Calculated properties

2H-WSSe [P63mc], sheet, 3 layers
functional: PBE+D3(BJ)
remark: doubtful
electron affinity: 3.30 eV

(010)-oriented In₃PSb₂ surface [Imm2], film thickness 13.4 Å
functional: PBEsol
mean distance to the nearest neighbour: 2.642 Å
distance between the film's outermost nuclei: 11.70 Å
shortest distance between two atoms: 2.527 Å

(11-20)-oriented PbSnSSe surface [R3m], film thickness 12.8 Å
functional: PBE
surface energy: 0.20 J/m2

InSe (indium monoselenide) [R3m], 2D form, 2 ML
functional: LDA
cleavage energy: 0.17 J/m2

ZrHf₂TiO₈ [P-1]
functional: PBE
density: 7.035 g/cm³
mean distance to the nearest neighbour: 2.030 Å
lattice constant a: 4.824 Å
lattice constant b: 5.761 Å
lattice constant c: 5.761 Å
mean distance from Ti to its 6 nearest neighbours: 2.004 Å

ordered GaP₀.₂As₀.₈ [R3m]
functional: r2SCANh
theoretical widest gap near the Fermi level: 1.352 eV
theoretical gap between filled and empty levels: 1.352 eV
measured: GaP0.2As0.8 (alloy, F-43m): band gap = 1.65 eV (300 K, direct, electroreflectance)

ordered Mg₀.₇₅Zn₀.₂₅O [Pm-3m]
functional: WC
formation energy: -2.55 eV/atom

WGeSi [P4/mmm]
functional: PBEsol
density of states within about 0.4 eV of the Fermi level: 0.204 states/eV per atom

scheelite SrWO4 [I41/a]
functional: r2SCAN
theoretical widest gap near the Fermi level: 4.967 eV
theoretical gap between filled and empty levels: 4.967 eV

(001)-oriented ordered Mg₀.₈Zn₀.₂O surface [Immm], film thickness 7.4 Å
functional: LDA
surface energy: 2.56 J/m2

NbMo₂S₆ [Cm], 2D form, 2 ML
functional: PBE+D3(BJ)
theoretical band gap: 0.00 eV

LaRu3GeSi [P-6c2], As substituting for Ge, 25% As
functional: PBEsol
remark: doubtful: the cell's symmetry or starting geometry may have kept it from a lower structure
density of states within about 0.4 eV of the Fermi level: 0.831 states/eV per atom

BaFe2S3 [Cmcm]
functional: PBE
remark: doubtful
formation energy: -0.98 eV/atom

LaScBiAlO₆ [R3]
functional: AM05
formation energy: -2.67 eV/atom

Ga₃V₃N₈ [Pm], neutral vanadium monovacancy (site 1 of 3), periodic cell with 28 atoms
functional: PBEsol
mean outward shift of the defect site's first shell of neighbours: 0.383 Å
largest shift of a host atom: 1.157 Å

(10-11)-oriented hexagonal close-packed zirconium surface, film thickness 9.9 Å
functional: r2SCAN
work function: 3.83 eV
measured: Zr (P63/mmc): work function = 4.05 eV (thermionic)

ordered Ga₀.₅Al₀.₅N [P3m1], germanium on the nitrogen site (site 6 of 6), substitution level 1/24
functional: PBEsol
substitution energy: 6.30 eV

ordered Al₀.₂₅In₀.₇₅N [P6₃mc]
functional: PBEsol
energy of mixing from InN and AlN in the P63mc structure: 23.41 meV/atom

(010)-oriented PdNiGe₂ surface [P2₁/m], film thickness 5.3 Å
functional: PBE
surface energy: 1.15 J/m2

Zr3TiN4 [Pm-3m], Mo substituting for Ti, 1 in 4
functional: MACE-MPA-0 (machine-learned potential)
substitution energy: 2.38 eV

(110)-oriented SnSSe surface [I4₁md], film thickness 10.6 Å
functional: HSE06
electron affinity: 5.00 eV

cubic scandium nitride
functional: MACE-MPA-0 (machine-learned potential)
bulk modulus: 191 GPa
measured: bulk modulus = 221 GPa (powder, synchrotron XRD in a diamond anvil cell to 53.9 GPa)

WMoS4 [Cm]
functional: LAK
remark: doubtful: it includes the strain energy of another functional's geometry
formation energy: -0.89 eV/atom

MoP (molybdenum phosphide) [P-6m2]
functional: RPBE
density of states within about 0.2 eV of the Fermi level: 0.401 states/eV per atom
mean Fermi velocity: 6.079 10⁵ m/s

Y₂PF₃ [Cmmm], neutral phosphorus monovacancy, periodic cell with 24 atoms
functional: r2SCAN
mean outward shift of the defect site's first shell of neighbours: 0.056 Å
largest shift of a host atom: 0.200 Å

AlBN₂ [P3m1], neutral nitrogen monovacancy (next to 1 Al and 3 B), periodic cell with 36 atoms
functional: PBE
net spin moment of the cell: 1 μB
largest spin moment on one atom: 0.262 μB

HfSnS4 [P2/m]
functional: r2SCAN+D3(BJ)-ATM
volume: 23.1 Å³/atom

(001)-oriented TiAu₂ surface [I4/mmm], film thickness 12.7 Å
functional: r2SCAN
density of states within about 0.2 eV of the Fermi level: 0.790 states/eV per atom
spin polarisation near the Fermi level: 22.34 %
largest spin moment on one atom: 0.723 μB

(100)-oriented rutile hafnium oxide surface, film thickness 7.3 Å
functional: HSE06@PBE
theoretical band gap: 5.65 eV
measured: bulk HfO2 (amorphous): band gap = 5.7 eV (electron energy loss spectroscopy)

Mo₃S₅Se [Cm]
functional: PBE+D3(BJ)
lattice constant a: 12.25 Å
lattice constant b: 3.174 Å
lattice constant c: 9.514 Å
density: 5.527 g/cm³
mean distance to the nearest neighbour: 2.410 Å
β of the conventional cell: 121.1 °

PtPdNi₂Si₂Ge₂ [Pm]
functional: r2SCAN
volume: 14.1 Å³/atom

AlN (aluminum nitride) [F-43m]
functional: PBEsol
volume: 10.5 Å³/atom
measured: AlN (P63mc): volume = 10.43 Å³/atom (diffraction)